Formula  Symmetry  System  Method  Energy of formation [eV per atom]  lab value
cubic K2AgNiF6  Fm-3m  -  r2SCAN  -2.4  -
chalcopyrite AgInSe2  I-42d  -  r2SCAN+rVV10  -0.5  formation enthalpy = -241.8 kJ/mol
orthorhombic VI2  Pnnm  -  r2SCAN  -0.8  VI2 (hexagonal, P-3m1): formation enthalpy = -263.59 kJ/mol (298 K)
trigonal YZr5C2N  P3m1  -  r2SCAN  -0.9  -
orthorhombic NaEuAu2  Amm2  -  r2SCAN  -0.6  -
rhombohedral Sm2Rh7  R-3m  -  PBE  -0.4  -
tetragonal LiSrSeF  P4/nmm  -  HSEsol  -2.7  -
rhombohedral Al(SeO3)Br·6H2O  R3  -  r2SCAN  -1.2  -
trigonal Li6MgSn2  P-3m1  -  r2SCAN  -0.4  -
monoclinic AcPaO4  C2/c  spin-unpolarized  r2SCAN  -3.9  -
CsCo2Se2  I4/mmm  -  r2SCAN+rVV10  -0.6  -
rhombohedral BeSe  R3m  -  HSEsol  -1.0  -
hexagonal LuPd2Al3  P6/mmm  -  r2SCAN  -0.9  -
NaSb  P21/c  -  r2SCAN+rVV10  -0.4  formation enthalpy = -62.75 kJ/mol (298.15 K, National Bureau of Standards selected value)
hexagonal TaCrP  P-62m  -  r2SCAN  -0.7  -
rhombohedral TlHgSbTe3  R-3m  -  r2SCAN+rVV10  -0.2  -
orthorhombic Na2NiO2  Cmc21  -  r2SCAN+rVV10  -1.4  -
rhombohedral SrPbTe2  R-3m  -  rev-vdW-DF2  -1.1  -
orthorhombic UTaO5  Pma2  -  r2SCAN+rVV10  -3.3  -
trigonal Rb3Mg4Sb5O18  P321  -  r2SCAN+rVV10  -2.1  -
tetragonal W3P  I-4  -  r2SCAN  -0.1  -
hexagonal EuNiAs  P63/mmc  -  r2SCAN  -1.0  -
Ni2PtAl3  P-3m1  -  r2SCAN  -0.8  -
tetragonal Cu2GaBS4  I-4  -  r2SCAN  -0.6  -
orthorhombic Pt2ZrSi  Cmcm  -  r2SCAN  -1.1  -
Mn4RuCu  P4/nmm  -  r2SCAN  -0.1  -
monoclinic Cs2RbMnCl6  P21/c  -  r2SCAN+rVV10  -2.0  -
rhombohedral K4Fe3F12  R-3m  -  PBE  -2.5  -
hexagonal KSe  P-62m  -  PBE  -1.0  -
trigonal LiBiSe2  P-3m1  -  r2SCAN  -0.8  -
monoclinic FeTaTe3  P21/m  -  r2SCAN+rVV10  -0.3  -
Th3PaO8  Pm-3m  -  r2SCAN  -4.1  -